Computed values

## CsRbNa2Cd2O4 (space group C2), -2.4% biaxial strain in the (001) plane
HSE06 results
computed smallest direct gap: 2.682 eV

## C7H8S (space group #4), at 2 gigapascals
DD-r²SCANH results
computed smallest direct gap: 6.052 eV

## Cs2SnCl3Br (space group #107)
DD-PBE0 results
remark: doubtful: differences from other cells or methods may come from unequal k-meshes, smearings or other settings
computed smallest direct gap: 3.006 eV

## SnH3Cl (space group #36)
HSE12 results
computed smallest direct gap: 6.289 eV
hole mass (harmonic mean over directions): 1.640 m_e

## alpha-SnSe (space group Pnma), +2.25% shear strain between [010] and [001]
r²SCANh results
computed smallest direct gap: 1.552 eV
observed: unstrained SnSe (orthorhombic layered Pmcn, Pnma): smallest direct gap 1.05 eV (300 K, polarised white-light reflection/transmission)

## C22H4F8O2 (space group #2), at 4 gigapascals
HISS results
computed smallest direct gap: 2.708 eV

## calcium peroxide (space group #139), at 8 gigapascals
PBEsol results
computed smallest direct gap: 2.784 eV

## indium(III) telluride (space group #36)
HSE06+D3 results
computed smallest direct gap: 1.010 eV
observed: In2Te3 (F-43m): smallest direct gap 1.14 eV (298 K)

## C6Cl2N2S4 (space group #14)
HISS results
computed smallest direct gap: 1.612 eV

## litharge (lead(II) oxide), ε = +2% along [100], all other strain components zero
HSE06 results
computed smallest direct gap: 3.185 eV
observed: unstrained PbO (P4/nmm): smallest direct gap 2.84 eV (300 K, optical absorption)

## lutetium tantalate (space group #36), +1% axial strain in the [001] direction
HSE06 results
computed smallest direct gap: 5.346 eV

## Mg3Nb6O11 (space group P-3m1), -0.75% biaxial strain in the (0001) plane
MN12-SX results
computed smallest direct gap: 1.818 eV

## Ag3AuCd2O8 (space group #2), (010) plane strained biaxially by -3.6%
GLLB-SC results
computed smallest direct gap: 1.584 eV

## Sc6UO12 (space group #148)
r²SCANh results
computed smallest direct gap: 3.370 eV

## C16H4Cl4N4 (space group P-1)
r²SCAN+D3(BJ) results
computed smallest direct gap: 1.744 eV

## Rb2GeBr2I2 (space group #139), (001) plane strained biaxially by -2%
PBEsol results
computed smallest direct gap: 0.871 eV